Calculated properties

crystal & space group & case & measured & theory & volume per atom [Å3/atom] \\
\hline
zinc-blende GaN & F4̄3m & - & GaN (P63mc): volume 11.52 Å³/atom (diffraction) & GFN1-xTB (tight binding) & 12.9 \\
Os & P6₃/mmc & at 1.5 GPa & Os (P63/mmc) at ambient pressure: volume 13.99 Å³/atom (diffraction) & r²SCAN & 14.0 \\
LiNbO2 & P63/mmc & +0.75% biaxial strain in the (0001) plane & unstrained LiNbO2 (P63/mmc): volume 9.66 Å³/atom (diffraction) & PET-MAD-S 1.6 (machine-learned potential) & 9.7 \\
ScAuGe & P63mc & at 5 GPa & ScAuGe (P63mc) at ambient pressure: volume 18.34 Å³/atom (diffraction) & r²SCAN & 17.9 \\
YNiSb & F-43m & -1.5% uniaxial strain along [001] & unstrained YNiSb (F-43m): volume 20.96 Å³/atom (diffraction) & PET-OMat-S (machine-learned potential) & 21.2 \\
ordered Ge₀.₇₅Si₀.₂₅ & P3m1 & - & - & PBE+D3(BJ) & 22.2 \\
InGa₂AlP₄ & P4̄m2 & - & - & PBE+D3 & 21.9 \\
BAlSb₂ & R3m & - & - & PET-OMAD-S (machine-learned potential) & 23.1 \\
ordered In₀.₂₅Al₀.₇₅As & R3m & - & - & GFN1-xTB (tight binding) & 22.7 \\
TaP & P6₃/mmc & - & - & GGA-PBEsol & 15.6 \\
wurtzite CdS & P6₃mc & - & volume 25.12 Å³/atom (diffraction) & GGA-PBE & 26.0 \\
beta-WB & Cmcm & - & WB (I41/amd): volume 10.27 Å³/atom (diffraction) & RPBE & 10.6 \\
rock-salt ScN & Fm-3m & - & volume 11.39 Å³/atom (diffraction) & GGA-PBE & 11.5 \\
fcc Ir & Fm-3m & -3% biaxial strain in the (001) plane & unstrained Ir (Fm-3m): volume 14.15 Å³/atom (diffraction) & MEAM (force field) & 13.7 \\
B2 TiRu & Pm3̄m & +1% biaxial strain in the (001) plane & unstrained TiRu (Pm-3m): volume 14.47 Å³/atom (diffraction) & GGA-PBEsol & 14.3 \\
ordered Cs₀.₅Rb₀.₅F & P4/mmm & - & - & GGA-PBEsol & 24.5 \\